Simulation summary

Within Stillinger-Weber (force field), HgZnSe2 (space group R3m) (remark: without LO-TO splitting) is found to have a highest Γ-point phonon frequency of 321 cm⁻¹.
Cd6ZrO8 (space group Fm-3m) was studied in PBEsol+U+D3(BJ)-ATM (remark: without LO-TO splitting), where its highest Γ-point phonon frequency equals 577 cm⁻¹.
GaBP2 (space group P3m1) (under biaxial strain of +1.5% in the (0001) plane) was studied in DFT-PBEsol (remark: without LO-TO splitting), where its highest Γ-point phonon frequency equals 728 cm⁻¹.
CdZn3O4 (space group P-4m2) was studied in BLYP (remark: without LO-TO splitting), where its highest Γ-point phonon frequency equals 511 cm⁻¹.
Sc3As2S (space group Immm) (external pressure of 15 GPa) was studied in DFT-r2SCAN (remark: without LO-TO splitting), where its highest Γ-point phonon frequency equals 356 cm⁻¹.
Within DFT-HSE06, KNaCa2Br6 (space group R3) (remark: without LO-TO splitting) is found to have a highest Γ-point phonon frequency of 198 cm⁻¹.
MgCdZnO3 (space group P-3m1) (uniaxial strain ε = -2% along [0001]) was studied in DFT-PBEsol (remark: without LO-TO splitting), where its highest Γ-point phonon frequency equals 589 cm⁻¹.
Al3P2As (space group P3m1) (uniaxial strain ε = -0.75% along [1-100]) was studied in DFT-PBEsol (remark: without LO-TO splitting), where its highest Γ-point phonon frequency equals 435 cm⁻¹.
NiRuAl2 (space group I-4m2) was studied in MACE-MPA-0 (machine-learned potential) (remark: without LO-TO splitting), where its highest Γ-point phonon frequency equals 328 cm⁻¹.
Within PET-OMAD-S (machine-learned potential), Ba2ZnWO6 (space group Fm-3m) (+3.6% biaxial strain in the (110) plane) (remark: without LO-TO splitting) is found to have a highest Γ-point phonon frequency of 768 cm⁻¹. When unstrained Ba2ZnWO6 (Fm-3m) is measured, the highest zone-centre phonon is 822 cm⁻¹ (powder, Raman).
Within EAM (force field), WAg5 (space group R32) (remark: without LO-TO splitting) is found to have a highest Γ-point phonon frequency of 174 cm⁻¹.
Sr3In4 (space group Immm) was studied in DFT-HSE06 (remark: without LO-TO splitting), where its highest Γ-point phonon frequency equals 165 cm⁻¹.
Mg4RhPd2Au (space group R-3m) (uniaxial strain ε = +2% along [0001]) was studied in DFT-PBEsol (remark: without LO-TO splitting), where its highest Γ-point phonon frequency equals 299 cm⁻¹.
Within DFT-r2SCAN, delta′-niobium(III) nitride (+1% biaxial (11-20) strain at constant perpendicular cell length) (remark: without LO-TO splitting) is found to have a highest Γ-point phonon frequency of 642 cm⁻¹.
KCuAl2Se4 (space group I-4) was studied in PET-MAD-S 1.6+D3(BJ) (machine-learned potential) (remark: without LO-TO splitting), where its highest Γ-point phonon frequency equals 374 cm⁻¹.
Within DFT-PBEsol, Ni3Sn (space group P63/mmc) (under biaxial strain of +1.6% in the (0001) plane) (remark: without LO-TO splitting) is found to have a highest Γ-point phonon frequency of 276 cm⁻¹.
SnZrI6 (space group R-3) was studied in DFT-HSE06 (remark: without LO-TO splitting), where its highest Γ-point phonon frequency equals 161 cm⁻¹.
In2Ga3N5 (space group R3m) was studied in DFT-PBEsol (remark: without LO-TO splitting), where its highest Γ-point phonon frequency equals 697 cm⁻¹.
NbTaW2Si2 (space group Fmm2) was studied in MACE-MPA-0 (machine-learned potential) (remark: without LO-TO splitting), where its highest Γ-point phonon frequency equals 283 cm⁻¹.
B2PSb (space group R3m) (+2% uniaxial strain along [11-20]) was studied in DFT-r2SCAN (remark: without LO-TO splitting), where its highest Γ-point phonon frequency equals 779 cm⁻¹.
Mg4ZnCd3Hg4 (space group P-43m) (with the lattice vectors of Mg4ZnCd3In4) was studied in DFT-PBEsol (remark: without LO-TO splitting), where its highest Γ-point phonon frequency equals 202 cm⁻¹.
MgCu2SiSeTe3 (space group Cm) was studied in DFT-HSE06 (remark: without LO-TO splitting), where its highest Γ-point phonon frequency equals 386 cm⁻¹.
Within DFT-HSE06, TaNiSi (space group F-43m) (remark: without LO-TO splitting) is found to have a highest Γ-point phonon frequency of 312 cm⁻¹.
Within DFT-PBEsol, In2GaAl2N5 (space group R3m) (remark: without LO-TO splitting) is found to have a highest Γ-point phonon frequency of 811 cm⁻¹.
Mg2Ru3In (space group Cmmm) was studied in DFT-HSE06 (remark: without LO-TO splitting), where its highest Γ-point phonon frequency equals 342 cm⁻¹.
AgCaScF6 (space group P3) was studied in DFT-PBEsol (remark: without LO-TO splitting), where its highest Γ-point phonon frequency equals 425 cm⁻¹.
Within DFT-PBEsol, Sr2AuAs (space group R-3m) (remark: without LO-TO splitting) is found to have a highest Γ-point phonon frequency of 150 cm⁻¹.
Within PET-OMAD-S (machine-learned potential), TiNi2 (space group Fd-3m) (uniaxial strain ε = +0.8% along [001]) (remark: without LO-TO splitting) is found to have a highest Γ-point phonon frequency of 414 cm⁻¹.
Within DFT-r2SCAN, Na2TiCrS4 (space group P2/m) (remark: without LO-TO splitting) is found to have a highest Γ-point phonon frequency of 341 cm⁻¹.
Within SevenNet-0+D3(BJ) (machine-learned potential), In2GaAsSb2 (space group P3m1) (remark: without LO-TO splitting) is found to have a highest Γ-point phonon frequency of 200 cm⁻¹.
Within DFT-PBEsol, Ta3MoAl2C2 (space group P3m1) (remark: without LO-TO splitting) is found to have a highest Γ-point phonon frequency of 682 cm⁻¹.
Within MACE-MPA-0 (machine-learned potential), AlIn3Ge2S2 (space group C2) (remark: without LO-TO splitting) is found to have a highest Γ-point phonon frequency of 319 cm⁻¹.